Calculated properties

According to r2SCAN meta-GGA, neutral antisite silicon on the germanium sublattice (SiGe) (site 3 of 6) in ordered Sn$_{0.2}$Ge$_{0.6}$Si$_{0.2}$ [Imm2] (30-atom cell, from the pure elements) has a defect formation energy of 0.13 eV.
At the DFT (PBEsol) level, W2Ru3Ni [P1] shows a DOS within ~0.4 eV of E$_{F}$ of 1.059 states/eV per atom.
At the EAM (force field) level, Fe$_{8}$CoPt$_{5}$Ni$_{2}$ [C2/m] (middle pair) shows an E(pair) − E(isolated defects) of 0.022 eV.
At the r2SCAN meta-GGA level, Sr2Bi2O2Te3 [C2/m] (remark: doubtful) shows a CBM effective mass of 0.34 m_e.
According to r2SCAN meta-GGA, MgLa$_{2}$FeS$_{6}$ [R$\bar{3}$] (remark: doubtful: it includes the strain energy of another functional's geometry) has an enthalpy of formation of -1.55 eV/atom.
According to r2SCAN meta-GGA, substitutional silicon on the carbon site (Si$_{\mathrm{C}}$) in V$_{4}$SnC$_{2}$Se [P$\bar{6}$m2] (1 in 8) has a substitution energy of 2.15 eV.
At the DFT (PBEsol) level, CaMn2C2 [Fddd] shows a calculated density of 5.131 g/cm3, a nearest-neighbor distance averaged over all atoms of 2.041 Å, a cell parameter a of 6.027 Å, a lattice constant b of 8.349 Å, a unit-cell parameter c of 8.950 Å and an average distance from Mn to its 4 nearest neighbors of 1.940 Å.
According to DFT (PBEsol), substitutional magnesium on the silver site (MgAg) in silver dicyanamide [Pnma] (1 in 8) (remark: doubtful: the cell isn't fully relaxed) has a net spin magnetic moment per cell of 1 μB and a max. atomic spin moment m$_{s}$ of 0.075 μB.
At the r2SCAN meta-GGA level, VPt$_{3}$SSe$_{7}$ [Pm] shows a DOS within ~0.4 eV of E$_{F}$ of 0.278 states/eV per atom, a DOS spin polarization near E$_{F}$ of 39.97 % and a max. atomic spin moment m$_{s}$ of 1.640 μB.
At the DFT-LDA level, MnAlSi [P4/nmm] shows a DOS within ~0.2 eV of E$_{F}$ of 0.588 states/eV per atom, a DOS spin polarization near E$_{F}$ of -59.63 % and a max. atomic spin moment m$_{s}$ of 1.750 μB.
According to HSE06 hybrid DFT, LaIrZn(11$\bar{2}$0) [P$\bar{6}$m2] (4.3 Å film) has a vacuum work function of 2.88 eV.
According to r2SCAN+D4, ordered Mg$_{0.4}$Zn$_{0.6}$S [Imm2] has a V/N of 20.5 Å³ per atom.
At the r2SCAN+rVV10 level, the (010) surface of SrSbO2Cl [P21/m] (4.2 Å film) shows a conduction band minimum below the vacuum level of 2.73 eV.
At the BEEF-vdW level, the (010) surface of Y6C2N [C2/m] (7.1 Å film) shows a vacuum work function of 3.09 eV.
At the DFT (PBEsol) level, MnAg$_{3}$S$_{4}$(100) [I$\bar{4}$2m] (11.2 Å film) shows a DOS within ~0.2 eV of E$_{F}$ of 0.271 states/eV per atom, a DOS spin polarization near E$_{F}$ of 96.35 % and a max. atomic spin moment m$_{s}$ of 2.194 μB.
At the HSE06 hybrid DFT level, the (110) surface of Pd4Ni5 [I4/mmm] (11.0 Å film) shows a theoretical electronic band gap of 0.00 eV.
At the DFT (PBEsol) level, the (010) surface of LaScNiS3 [P21/m] (5.6 Å film) shows a VBM depth below vacuum of 3.86 eV.
According to r2SCAN meta-GGA, substitutional mercury on the gallium site (HgGa) in ordered CuGaSe$_{1.5}$Te$_{0.5}$ [C2] (25% Hg) has a cell parameter a of 12.88 Å, a lattice constant b of 5.731 Å, a unit-cell parameter c of 5.727 Å, an average distance from the dopant site to its 4 nearest neighbors of 2.672 Å and a change in average atomic volume of 2.661 %.
At the r2SCAN meta-GGA level, As substituting for O (next to 1 Fe) in Sr4FeSbO8 [Cmmm] (1 in 16) (remark: not the ground state) shows a cell parameter a of 5.645 Å, a lattice constant b of 12.96 Å, a unit-cell parameter c of 5.654 Å, a d$_{avg}$ (doped site to nearest atom) of 2.323 Å and a change in average atomic volume of 4.723 %.
Measurements on undoped CeO2 (fluorite, Fm-3m) find a band gap of 3.25 eV (powder, diffuse reflectance). At the r2SCAN meta-GGA level, substitutional silicon on the oxygen site (SiO) in ceria (cerium dioxide) [Fm$\bar{3}$m] (1 in 32) shows a theoretical widest band gap in the vicinity of the Fermi level of 1.321 eV and a theoretical HOMO-LUMO energy gap ΔE$_{HL}$ of 0.000 eV.
According to r2SCAN meta-GGA, BaVRuO$_{6}$(11$\bar{2}$0) [P312] (10.2 Å film) (remark: not the ground state) has a VBM depth below vacuum of 5.62 eV.
According to r2SCAN+SOC, substitutional zinc on the indium site (ZnIn) in RhPdCuIn [F$\bar{4}$3m] (12.5% Zn) has a DOS within ~0.4 eV of E$_{F}$ of 0.405 states/eV per atom.
According to r2SCAN0, Ge substituting for Ga (site 4 of 7) in Ga7AlSe5S3 [P3m1] (1 in 21) (remark: doubtful) has a theoretical widest band gap in the vicinity of the Fermi level of 0.999 eV and a net spin magnetic moment per cell of 1 μB.
At the HSE12s level, Mg$_{2}$InCuAl$_{3}$Ge$_{2}$ [Amm2] shows a V/N of 18.2 Å³ per atom.
At the r2SCAN meta-GGA level, Nb4VMn5 [P4/mmm] shows a cell parameter a of 3.015 Å, a unit-cell parameter c of 15.08 Å, a calculated density of 8.447 g/cm3, a nearest-neighbor distance averaged over all atoms of 2.603 Å and a smallest interatomic separation of 2.548 Å.
According to r2SCAN+SOC, TiPd$_{5}$Cu$_{2}$ [I4/mmm] has a DOS within ~0.2 eV of E$_{F}$ of 0.305 states/eV per atom.
At the r2SCAN meta-GGA level, substitutional gold on the silver site (AuAg) in La$_{2}$AgCu [Pmn2$_{1}$] (1 in 8) shows a DOS within ~0.4 eV of E$_{F}$ of 0.862 states/eV per atom.
At the HSE06 hybrid DFT level, substitutional iodine on the selenium site (ISe) (site 4 of 6) in Cd$_{5}$HgSe$_{6}$ [Cm] (1 in 18) shows a theoretical widest band gap in the vicinity of the Fermi level of 1.088 eV and a theoretical HOMO-LUMO energy gap ΔE$_{HL}$ of 0.000 eV.
At the PBEsol+DMFT level, Nb$_{4}$MnFe$_{5}$Al$_{2}$ [Amm2] shows a highest long-lived on-site d-electron moment in the paramagnetic (PM) phase of 1.557 μB, a largest instantaneous d-shell magnetic moment of 2.475 μB and a mass enhancement factor of 2.635.
According to PET-OMat-S (machine-learned potential), PbCdSnS3 [P3m1] (remark: without LO-TO splitting) has a maximum zone-center phonon frequency (no LO-TO splitting) of 228 cm-1.
At the r2SCAN+rVV10 level, an isolated sheet of zinc indium selenide [P3m1] (2 layers) (remark: doubtful: the k-mesh, or the interpolation on it, may be too coarse) shows a vacuum work function of 6.80 eV.
At the HSE06 hybrid DFT level, the (100) surface of Ti2WSi2 [P4/mbm] (9.7 Å film) shows a theoretical electronic band gap of 0.00 eV.